We ran PBEsol on Cs2PtC2 in P-3m1 and found that its cell volume per atom is 28.2 Å³/atom. As measured, it has a volume of 28.71 Å³/atom (diffraction).